Q: What does HSE06 hybrid DFT give for neutral v_Br in Rb2PdI2Br4 (space group I4/mmm) (36-atom supercell)?
A: The computed largest gap near E<sub>F</sub> is 1.130 eV, the computed HOMO-LUMO gap is 1.130 eV, the M<sub>tot</sub> per cell is 1 Bohr magnetons and the highest spin moment of any atom is 0.474 Bohr magnetons.

Task: estimate the r2SCAN meta-GGA result for As<sub>Te</sub> in monoclinic Zn<sub>3</sub>Se<sub>2</sub>Te (space group Cc) (with 16.7% arsenic).
Answer: computed largest gap near E<sub>F</sub> 1.667 eV and computed HOMO-LUMO gap 0.000 eV

Q: What does HSE06 hybrid DFT give for Si<sub>N</sub> (next to 3 Ga and 3 Y) in rhombohedral Y<sub>2</sub>Sc<sub>2</sub>GaN<sub>5</sub> (space group R3m) (1 out of 15)?
A: The computed largest gap near E<sub>F</sub> is 0.802 eV and the computed HOMO-LUMO gap is 0.000 eV.

Task: estimate the HLE17 result for K2InBiCl6 (space group R3).
Answer: computed largest gap near E<sub>F</sub> 3.052 eV and computed HOMO-LUMO gap 3.052 eV

Task: estimate the HSE06 hybrid DFT result for vanadium at the Sn position in rhombohedral BaB<sub>2</sub>SnO<sub>6</sub> (space group R-3) (1 out of 4) (remark: doubtful).
Answer: computed largest gap near E<sub>F</sub> 3.109 eV

Task: estimate the DD-RSH-CAM result for orthorhombic BaNCOI (space group Pnma).
Answer: computed largest gap near E<sub>F</sub> 6.948 eV and computed HOMO-LUMO gap 6.948 eV

Q: What does DFT-LDA give for V<sub>Sc</sub><sup>0</sup> in hexagonal RbScTe<sub>2</sub> (space group P6<sub>3</sub>/mmc) (supercell of 32 atoms) (remark: doubtful)?
A: The computed largest gap near E<sub>F</sub> is 0.354 eV.

Q: What does HSE06 hybrid DFT give for tetragonal La<sub>2</sub>MoO<sub>6</sub> (space group I4<sub>1</sub>/acd)?
A: The computed largest gap near E<sub>F</sub> is 4.271 eV and the computed HOMO-LUMO gap is 4.271 eV.
In experiments on it, the optical gap is 3.65 eV (at an unstated temperature, by reflection spectroscopy, on a powder).

Q: What does HSE06 hybrid DFT give for triclinic MgPb<sub>5</sub>S<sub>2</sub>Se<sub>4</sub> (space group P-1)?
A: The computed largest gap near E<sub>F</sub> is 1.136 eV and the computed HOMO-LUMO gap is 1.136 eV.

Task: estimate the PBEsol+SOC result for Ba<sub>La</sub> in orthorhombic LaTaO<sub>4</sub> (1 out of 4).
Answer: computed largest gap near E<sub>F</sub> 3.061 eV and computed HOMO-LUMO gap 0.103 eV

Q: What does r2SCAN meta-GGA give for a neutral Li vacancy in Rb2LiLuCl6 (space group Fm-3m) (40-atom cell)?
A: The computed largest gap near E<sub>F</sub> is 5.899 eV and the computed HOMO-LUMO gap is 0.000 eV.

Task: estimate the HSE06 hybrid DFT result for rhombohedral Cd<sub>6</sub>ZnS<sub>2</sub>Se<sub>5</sub> (space group R3m).
Answer: computed largest gap near E<sub>F</sub> 1.589 eV and computed HOMO-LUMO gap 1.589 eV

Q: What does vdW-DF2 give for V<sub>Sn</sub><sup>0</sup> (6-fold site) in rhombohedral Sn<sub>2</sub>Ge<sub>3</sub>SiN<sub>8</sub> (space group R3m) (supercell of 28 atoms)?
A: The computed largest gap near E<sub>F</sub> is 0.312 eV and the computed HOMO-LUMO gap is 0.000 eV.

Task: estimate the HSE06+D3(BJ) result for V<sub>Se</sub><sup>0</sup> (site 5 of 5) in monoclinic TiPt<sub>3</sub>S<sub>3</sub>Se<sub>5</sub> (space group Cm) (supercell of 24 atoms).
Answer: computed largest gap near E<sub>F</sub> 0.291 eV and computed HOMO-LUMO gap 0.291 eV

Task: estimate the HSE06 hybrid DFT result for In<sub>Ge</sub> in tetragonal Zn<sub>2</sub>GeSiN<sub>4</sub> (space group I-4) (1 out of 4).
Answer: computed largest gap near E<sub>F</sub> 2.831 eV, computed HOMO-LUMO gap 0.000 eV, M<sub>tot</sub> per cell 1 Bohr magnetons and highest spin moment of any atom 0.167 Bohr magnetons

Task: estimate the HSE06 hybrid DFT result for a neutral O vacancy (next to 1 Mo) in La2GeMoO8 (space group I-4) (24-atom cell).
Answer: computed largest gap near E<sub>F</sub> 2.145 eV and computed HOMO-LUMO gap 1.553 eV

Q: What does DFT (PBEsol) give for a sheet of NpSeO5?
A: The computed largest gap near E<sub>F</sub> is 1.567 eV and the computed HOMO-LUMO gap is 0.026 eV.

Q: What does HSE06 hybrid DFT give for monoclinic Hf<sub>2</sub>Sn<sub>2</sub>Ge<sub>4</sub>SO<sub>15</sub> (space group Cm) (short dopant–dopant distance) (remark: doubtful: the cells may differ in a second way, such as a distortion that only some of them made, so their differences needn't come from the stated change)?
A: The computed largest gap near E<sub>F</sub> is 2.399 eV and the computed HOMO-LUMO gap is 2.399 eV.

Q: What does B3LYP give for Na<sub>Sr</sub> (site 2 of 2) in alpha-SrSiO<sub>3</sub> (space group C2/c) (1 out of 6)?
A: The computed largest gap near E<sub>F</sub> is 5.791 eV, the computed HOMO-LUMO gap is 0.782 eV, the M<sub>tot</sub> per cell is 1 Bohr magnetons and the highest spin moment of any atom is 0.148 Bohr magnetons.

Q: What does HSE06 hybrid DFT give for Se<sub>Si</sub> in stishovite (SiO<sub>2</sub>) (with 6.25% selenium)?
A: The computed largest gap near E<sub>F</sub> is 5.087 eV and the computed HOMO-LUMO gap is 5.087 eV.
In experiments on undoped SiO2 (P42/mnm), the optical gap is 8.75 eV (single crystal, 290 K, optical absorption threshold).

Q: What does MN12-SX give for GaAl2P3 (space group P3m1)?
A: The computed largest gap near E<sub>F</sub> is 2.278 eV and the computed HOMO-LUMO gap is 2.278 eV.

Q: What does rVV10 give for a neutral Bi vacancy (site 2 of 3) in Bi3SbSTe5 (space group Cm) (30-atom cell)?
A: The computed largest gap near E<sub>F</sub> is 0.371 eV and the computed HOMO-LUMO gap is 0.000 eV.

Q: What does PBEsol+U give for Co<sub>Sn</sub> in tetragonal rutile SnO<sub>2</sub> (1 out of 8) (remark: doubtful)?
A: The computed largest gap near E<sub>F</sub> is 0.332 eV.
As measured, undoped SnO2 (rutile, P42/mnm) has a band gap of 3.5 eV.

Task: estimate the DD-r²SCANH result for P<sub>Te</sub> in tetragonal Cd<sub>2</sub>HgS<sub>2</sub>Te (space group I-4m2) (1 out of 5).
Answer: computed largest gap near E<sub>F</sub> 0.483 eV and highest spin moment of any atom 0.150 Bohr magnetons